Computed values

Within DFT (r2SCAN), Rh₄Ni (space group Immm, No. 71) (remark: without LO-TO splitting) is found to have a highest zone-center phonon of 228 cm-1.

Within DFT (r2SCAN), Ba₂Sr₂InGa₃Al₄ (space group I4mm, No. 107) (remark: without LO-TO splitting) is found to have a highest zone-center phonon of 266 cm-1.

Within DFT (r2SCAN), CsBrF (space group I4/mmm, No. 139) (remark: without LO-TO splitting) is found to have a highest zone-center phonon of 275 cm-1.

Within DFT (PBEsol), Rb3LaBr6 (space group R-3) (remark: without LO-TO splitting) is found to have a highest zone-center phonon of 160 cm-1.

Within hybrid DFT (HSE06), Au₂CrO₂ (space group P-3m1, No. 164) (remark: without LO-TO splitting) is found to have a highest zone-center phonon of 602 cm-1.

Within PET-OMat-S (machine-learned potential), scandium aluminate (ScAlO₃) (space group R-3, No. 148) (remark: without LO-TO splitting) is found to have a highest zone-center phonon of 680 cm-1.

Within rVV10, PtZrSe₃Te (space group P3m1, No. 156) (remark: without LO-TO splitting) is found to have a highest zone-center phonon of 232 cm-1.

Bi₄S₃ (space group R-3m, No. 166) was studied in r²SCAN+D3(BJ) (remark: without LO-TO splitting), where its highest zone-center phonon equals 249 cm-1.

chalcopyrite zinc tin nitride (space group I-42d, No. 122) (+1% equibiaxial strain in (001)) was studied in DFT (r2SCAN) (remark: without LO-TO splitting), where its highest zone-center phonon equals 654 cm-1.

Within hybrid DFT (HSE06), Ga₂Al₃P₂Sb₃ (space group R3m, No. 160) (P = 6 GPa) (remark: without LO-TO splitting) is found to have a highest zone-center phonon of 414 cm-1.

SnGeSe₄ (space group C2/m, No. 12) (-1.5% equibiaxial strain in (100)) was studied in BEEF-vdW (remark: without LO-TO splitting), where its highest zone-center phonon equals 266 cm-1.

LiFeZr₂O₆ (space group R3, No. 146) was studied in Hartree-Fock (remark: without LO-TO splitting), where its highest zone-center phonon equals 761 cm-1.

SnCSi (space group Imm2, No. 44) (-1.2% equibiaxial strain in (001)) was studied in DFT (PBEsol) (remark: without LO-TO splitting), where its highest zone-center phonon equals 614 cm-1.

Ag₃NbSeTe₃ (space group R3m, No. 160) was studied in DFT (r2SCAN) (remark: without LO-TO splitting), where its highest zone-center phonon equals 280 cm-1.

Within DFT (PBEsol), CaAl₂Ga₄ (space group I4/mmm, No. 139) (remark: without LO-TO splitting) is found to have a highest zone-center phonon of 450 cm-1.

Within MACE-MPA-0 (machine-learned potential), Ba₂LaTaO₆ (space group R-3, No. 148) (remark: without LO-TO splitting) is found to have a highest zone-center phonon of 740 cm-1.

ZrS2 (space group P63mc) (-4.5% biaxial strain in the (0001) plane) was studied in BEEF-vdW (remark: without LO-TO splitting), where its highest zone-center phonon equals 369 cm-1. As measured, unstrained ZrS2 (1T trigonal, P-3m1) has a highest zone-centre phonon of 334 cm⁻¹ (300 K, micro-Raman spectroscopy).

La₄Ru₄Si₃Ge (space group I4mm, No. 107) (P = 0.5 GPa) was studied in PET-MAD-S 1.6 (machine-learned potential) (remark: without LO-TO splitting), where its highest zone-center phonon equals 324 cm-1.

chromium(II) sulfide (CrS) (space group P6₃/mmc, No. 194) was studied in DFT (r2SCAN) (remark: not the ground state; without LO-TO splitting), where its highest zone-center phonon equals 275 cm-1.

Within DFT (PBEsol), Li₂CdSnS₃Se (space group Cm, No. 8) (remark: without LO-TO splitting) is found to have a highest zone-center phonon of 384 cm-1.

Within rVV10, AgH4MoNSe4 (space group I-4) (on the lattice of AgH4MoNS4) (remark: without LO-TO splitting) is found to have a highest zone-center phonon of 3209 cm-1.

BaLaBS₄ (space group C2/m, No. 12) was studied in SevenNet-0 (machine-learned potential) (remark: without LO-TO splitting), where its highest zone-center phonon equals 739 cm-1.

Within DFT (PBEsol), half-Heusler TaIrSn (remark: without LO-TO splitting) is found to have a highest zone-center phonon of 198 cm-1.

Mg₂ZnO₃ (space group Immm, No. 71) (P = 2 GPa) was studied in DFT (PBEsol) (remark: without LO-TO splitting), where its highest zone-center phonon equals 496 cm-1.